Compound	Symmetry	Case	measured	Functional	Result
BaZrV₂O₈	#164	-	-	HSE06	calculated band gap 4.5 eV
silver hexafluoroarsenate	#166	-	-	r2SCAN	density 4.88 g/cm³; energy above competing phases -111 meV/atom; cohesive energy 3.45 eV/atom
CuOsF6	R-3	-	-	r2SCAN	formation energy -1.9 eV per atom
VO₂Br	#8	-	-	r²SCAN+rVV10	density 3.77 g/cm³; energy above competing phases 168 meV/atom; cohesive energy 4.88 eV/atom
Zr₆Ta₃Mo₂C₉	#139	spin-restricted	-	r2SCAN	volume 13 Å³ per atom
NiCrO(AsO₄)	#15	-	-	r2SCAN	magnetic moment 0.1 μB per atom
RbLiSiP₂	#93	-	-	evGW0 from r²SCAN	least direct gap by evGW0 2.99 eV
KLaSiSe₄	#4	-	-	r2SCAN	shear modulus 12 GPa; Young's modulus 30 GPa
potassium chlorate	#186	-	KClO3 (P21/m): formation enthalpy -397.7 kJ/mol (298.15 K, National Bureau of Standards evaluation of thermochemical measurements)	PBE	formation energy -0.7 eV per atom
BaSc2S4	P21/m	-	-	r²SCAN+rVV10	density 3.31 g/cm³; cohesive energy 5.60 eV/atom
GdTa₂Ge	#63	-	-	r2SCAN	density 11.89 g/cm³; energy above competing phases 36 meV/atom; cohesive energy 6.43 eV/atom; states at Fermi level 0.52 per eV per atom
molybdenum oxydichloride	#12	-	formation enthalpy -126 kcal/mol (298 K)	r²SCAN+rVV10	formation energy -1.6 eV per atom
LiMgP	#186	-	-	r²SCANh	volume 18 Å³ per atom
a-type KCuF3	I4/mcm	-	-	PBE	magnetic moment 0.0 μB per atom
FeV₂O₄	#70	-	FeV2O4 (spinel, Fd-3m): density 4.89 g/cm³ (X-ray density)	PBE+U	density 4.70 g/cm³
ordered AgFeTe₀.₅Se₁.₅	#5	-	-	HSE06	volume 26 Å³ per atom
Ti₂WOs₃Si₃	#46	-	-	PBE	density 11.91 g/cm³; cohesive energy 6.99 eV/atom; states at Fermi level 0.61 per eV per atom
Mg₂RuH₄	#63	-	-	PBE	magnetic moment 0.0 μB per atom
U2PN2	P-3m1	-	-	the Hubbard-I limit (on PBEsol, with multiplets scaled as the lanthanides' are)	f ion's valence in the Hubbard-I limit 4; energy to bring an electron from the filled bands into the f shell, in the Hubbard-I limit 1.9 eV
V₂Fe₅	#191	-	-	PBE	volume 12 Å³ per atom
B2 AuCd	#221	-	formation enthalpy -37.8 kJ/mol	the RPA on formation and cohesion (on PBEsol's orbitals)	cohesive energy by the RPA 2.29 eV per atom; formation energy by the RPA -0.22 eV per atom
rubidium aluminum sulfate	#164	-	-	DD-r²SCANH with spin-orbit coupling	calculated band gap 10.6 eV
germanium tetraiodide	#217	-	-	HSE06	calculated band gap 2.2 eV
sodium tellurate	#15	-	-	PBE	calculated band gap 1.8 eV